Within DFT (r2SCAN), Sc4Au2AgGa in No. 166 is found to have a cell volume per atom of 19.4 Å³ per atom. Zr6GeBi2 in No. 189 was studied in PET-OMat-S (machine-learned potential), where its cell volume per atom equals 22.9 Å³ per atom. Within DFT (r2SCAN), Sr2As5P in No. 8 is found to have a cell volume per atom of 25.0 Å³ per atom. Within DFT (PBEsol), AgAlO2 in No. 122 is found to have a cell volume per atom of 12.5 Å³ per atom. Experiment gives AgAlO2 (P63/mmc) a volume of 11.09 Å³/atom (diffraction). Within DFT (r2SCAN), MnZrS3 in P21/m is found to have a cell volume per atom of 18.9 Å³ per atom. CoSbP in No. 14 was studied in PET-OMat-S+D3(BJ) (machine-learned potential), where its cell volume per atom equals 15.9 Å³ per atom. Within DFT (PBEsol), CrPd4 in No. 87 (remark: not the ground state) is found to have a cell volume per atom of 14.3 Å³ per atom. Mg4Ag5Sn in P4/mmm was studied in DFT (r2SCAN), where its cell volume per atom equals 18.8 Å³ per atom. KNaGe2As2 in P3m1 was studied in DFT (PBEsol), where its cell volume per atom equals 25.0 Å³ per atom. La6In2GaGe in F222 was studied in DFT (LDA), where its cell volume per atom equals 28.4 Å³ per atom. Within hybrid DFT (HSE06), CsHO in No. 62 is found to have a cell volume per atom of 19.4 Å³ per atom. Within DFT (r2SCAN), Ag3AsS3 in R3c is found to have a cell volume per atom of 21.7 Å³ per atom. In the lab, it shows a volume of 20.85 Å³/atom (63 K, diffraction). Within PET-MAD-S 1.6 (machine-learned potential), VWGe4 in C2/m is found to have a cell volume per atom of 14.7 Å³ per atom. Within PET-OMat-S (machine-learned potential), MnNiSe3 in No. 148 is found to have a cell volume per atom of 18.3 Å³ per atom. CdCo2F6 in No. 162 was studied in MACE-MPA-0 (machine-learned potential), where its cell volume per atom equals 13.5 Å³ per atom. Within DFT (r2SCAN), Rh6Al6Si2Ge in No. 148 is found to have a cell volume per atom of 15.0 Å³ per atom. DySI in Pmmn was studied in rVV10 (remark: not the ground state), where its cell volume per atom equals 34.0 Å³ per atom. Within CHGNet 0.3.0 (machine-learned potential), NiWO4 in No. 14 is found to have a cell volume per atom of 11.4 Å³ per atom. When NiWO4 (P2/c) is measured, the volume is 10.65 Å³/atom (diffraction). Within hybrid DFT (HSE06), phi-AgIn2 in No. 140 is found to have a cell volume per atom of 22.8 Å³ per atom. As measured, it has a volume of 22.17 Å³/atom (diffraction). Within DFT (PBEsol), PbClBr in No. 62 is found to have a cell volume per atom of 26.6 Å³ per atom. BaCo2Ge2 in No. 139 was studied in SevenNet-0 (machine-learned potential), where its cell volume per atom equals 19.6 Å³ per atom. CoPt2 in No. 139 was studied in MACE-MPA-0 (machine-learned potential), where its cell volume per atom equals 14.3 Å³ per atom. Within DFT (PBEsol), Cd4HgS3Se2 in No. 44 is found to have a cell volume per atom of 26.3 Å³ per atom. Within DFT (r2SCAN), FeCuO3 in No. 148 (remark: not the ground state) is found to have a cell volume per atom of 9.3 Å³ per atom. CdZnO2 in No. 1 was studied in DFT (PBEsol), where its cell volume per atom equals 13.7 Å³ per atom. IrZnGa in No. 189 was studied in DFT (r2SCAN), where its cell volume per atom equals 14.6 Å³ per atom. Within DFT (r2SCAN), roterbärite (CuPdBiSe3) is found to have a cell volume per atom of 23.1 Å³ per atom. In the lab, CuPdBiSe3 (P212121) shows a volume of 22.66 Å³/atom (diffraction). Within DFT (r2SCAN), 2H delafossite AuAlO2 is found to have a cell volume per atom of 11.1 Å³ per atom. Tl3AgH4 in No. 44 was studied in DFT (r2SCAN), where its cell volume per atom equals 17.8 Å³ per atom. ZrTi2Pd3GeSi2 in Cm was studied in DFT (r2SCAN), where its cell volume per atom equals 17.6 Å³ per atom. Ba3P2O2Se6 in No. 164 was studied in vdW-DF-C09, where its cell volume per atom equals 27.0 Å³ per atom. Y5PdCu4 in No. 123 was studied in r2SCAN+D3(BJ), where its cell volume per atom equals 20.5 Å³ per atom.